Calculated properties

compound  symmetry  case  functional  result  experiment
SrAu2Te2  P-3m1  -  r2SCAN+D3(BJ)  a 4.666 angstrom; unit-cell parameter c 7.788 angstrom; density ρ 8.332 g/cm3; mean distance to the closest neighbouring atom 2.833 angstrom  -
Li2InAlSeS3  P1  +1.6% biaxial strain in the (001) plane  HSE06 hybrid DFT  a 5.772 angstrom; unit cell dimension b 5.830 angstrom; unit-cell parameter c 6.680 angstrom; density ρ 3.075 g/cm3; mean distance to the closest neighbouring atom 2.355 angstrom; smallest first-neighbour distance of lithium 2.444 angstrom  -
Sr2Cu2ZnO2Se2  I4/mmm  -  r2SCAN meta-GGA  a 4.051 angstrom; unit-cell parameter c 18.44 angstrom; density ρ 6.122 g/cm3; mean distance to the closest neighbouring atom 2.366 angstrom  a = 4.067, c = 18.385 Å (tetragonal Sr2Mn3Sb2O2 type, 298 K, powder X-ray diffraction)
YAgGe  P63mc  -  DFT (PBEsol)  a 4.436 angstrom; unit-cell parameter c 7.170 angstrom; density ρ 7.322 g/cm3; mean distance to the closest neighbouring atom 2.736 angstrom  -
hexagonal Sb2Te  P-3m1  -0.8% uniaxial strain along [1-100]  r2SCAN+D3(BJ)  a 4.285 angstrom; unit-cell parameter c 17.84 angstrom; density ρ 6.486 g/cm3; mean distance to the closest neighbouring atom 2.972 angstrom; smallest first-neighbour distance of tellurium 2.994 angstrom; largest Te–ligand distance in the first coordination shell 3.164 angstrom  unstrained Sb2Te (P-3m1): a = 4.272, c = 17.633 Å
ZrTi2GeO8  Cmmm  -  HSE06 hybrid DFT  a 6.464 angstrom; unit cell dimension b 6.551 angstrom; unit-cell parameter c 6.038 angstrom; density ρ 5.035 g/cm3; mean distance to the closest neighbouring atom 1.933 angstrom  -
ScBiSb2Se2Te4  Pm  +1% biaxial strain in the (010) plane  r2SCAN+D3(BJ)  a 7.398 angstrom; unit cell dimension b 4.136 angstrom; unit-cell parameter c 10.57 angstrom; density ρ 6.167 g/cm3; mean distance to the closest neighbouring atom 2.855 angstrom; smallest first-neighbour distance of bismuth 2.975 angstrom  -
Au2AgZn  C2/m  -  DFT (PBEsol)  a 9.421 angstrom; unit cell dimension b 3.610 angstrom; unit-cell parameter c 4.244 angstrom; density ρ 14.57 g/cm3; mean distance to the closest neighbouring atom 2.691 angstrom; conventional unit cell angle β 116.4 degrees  -
fergusonite LuNbO4  C2/c  -  r2SCAN meta-GGA  a 7.013 angstrom; unit cell dimension b 10.83 angstrom; unit-cell parameter c 5.053 angstrom; density ρ 7.746 g/cm3; mean distance to the closest neighbouring atom 1.945 angstrom; conventional unit cell angle β 132.2 degrees  a = 6.981, b = 10.827, c = 5.041 Å (single crystal, single-crystal X-ray diffraction, on the paper's own axes)
CsKS  P42/mmc  -  HSE06 hybrid DFT  a 5.559 angstrom; unit-cell parameter c 7.861 angstrom; density ρ 2.790 g/cm3; mean distance to the closest neighbouring atom 3.404 angstrom  -
Ti5WZn2  I4/mmm  -  r2SCAN meta-GGA  a 4.493 angstrom; unit-cell parameter c 12.65 angstrom; density ρ 7.201 g/cm3; mean distance to the closest neighbouring atom 2.744 angstrom  -
GeS2-II  -  -  DFT (PBEsol)  a 5.589 angstrom; unit-cell parameter c 9.004 angstrom; density ρ 3.229 g/cm3; mean distance to the closest neighbouring atom 2.232 angstrom  a = 5.48, c = 9.14 Å (II); GeS2 (phase not stated): density = 2.94 g/cm³ (287 K)
Hg4ZnSe4Te  Imm2  -  r2SCAN meta-GGA  a 4.341 angstrom; unit cell dimension b 4.366 angstrom; unit-cell parameter c 30.89 angstrom; density ρ 7.438 g/cm3; mean distance to the closest neighbouring atom 2.640 angstrom  -
Pb3SnSe3Te  R3m  -3% biaxial strain in the (0001) plane  r2SCAN meta-GGA  a 4.270 angstrom  -
antiperovskite Ca3SnO  Pm-3m  -  r2SCAN meta-GGA  a 4.817 angstrom; density ρ 3.788 g/cm3; mean distance to the closest neighbouring atom 2.608 angstrom; mean separation ⟨d⟩ between calcium and its 2 closest neighbors 2.408 angstrom  a = 4.83 Å (cubic antiperovskite)
BiInS3  P21/m  -  r2SCAN meta-GGA  a 6.605 angstrom; unit cell dimension b 3.899 angstrom; unit-cell parameter c 10.01 angstrom; density ρ 5.412 g/cm3; mean distance to the closest neighbouring atom 2.646 angstrom; conventional unit cell angle β 90.22 degrees  -
CaCu4In  F-43m  -  r2SCAN meta-GGA  a 7.186 angstrom; density ρ 7.322 g/cm3; mean distance to the closest neighbouring atom 2.677 angstrom; smallest first-neighbour distance of copper 2.525 angstrom; largest Cu–ligand distance in the first coordination shell 2.556 angstrom  -
Ag3PS4  Pmn21  -  HSE06 hybrid DFT  a 7.753 angstrom; unit cell dimension b 6.882 angstrom; unit-cell parameter c 6.595 angstrom; density ρ 4.557 g/cm3; mean distance to the closest neighbouring atom 2.239 angstrom  a = 7.647, b = 6.858, c = 6.506 Å (diffraction, on the paper's own axes)
KZn2GaSe4  I-4  -  HSE06 hybrid DFT  a 6.019 angstrom; unit-cell parameter c 11.95 angstrom; density ρ 4.262 g/cm3; mean distance to the closest neighbouring atom 2.537 angstrom; mean separation ⟨d⟩ between zinc and its 4 closest neighbors 2.522 angstrom  -
Sr3Ga2SnGe  Imm2  -  r2SCAN meta-GGA  a 4.342 angstrom; unit cell dimension b 4.866 angstrom; unit-cell parameter c 19.36 angstrom; density ρ 4.819 g/cm3; mean distance to the closest neighbouring atom 2.892 angstrom  -
RbNaLiAs  R3m  -  HSE06 hybrid DFT  a 4.746 angstrom; unit-cell parameter c 18.75 angstrom; density ρ 2.592 g/cm3; mean distance to the closest neighbouring atom 2.941 angstrom  -
Rb4TlF5  I4  -  r2SCAN meta-GGA  a 8.848 angstrom; unit-cell parameter c 5.681 angstrom; density ρ 4.789 g/cm3; mean distance to the closest neighbouring atom 2.718 angstrom  -
BaPdGe3  I4mm  -  r2SCAN meta-GGA  a 4.589 angstrom; unit-cell parameter c 10.36 angstrom; density ρ 7.029 g/cm3; mean distance to the closest neighbouring atom 2.733 angstrom; smallest first-neighbour distance of barium 3.423 angstrom; largest Ba–ligand distance in the first coordination shell 3.659 angstrom  a = 4.551 Å (single crystal, single-crystal X-ray diffraction)
ordered Hf0.5Zr0.5O2  Pc  -0.5% biaxial strain in the (001) plane  r2SCAN meta-GGA  a 5.054 angstrom; unit cell dimension b 5.027 angstrom; unit-cell parameter c 5.284 angstrom; density ρ 8.257 g/cm3; mean distance to the closest neighbouring atom 2.059 angstrom; smallest first-neighbour distance of zirconium 2.029 angstrom  -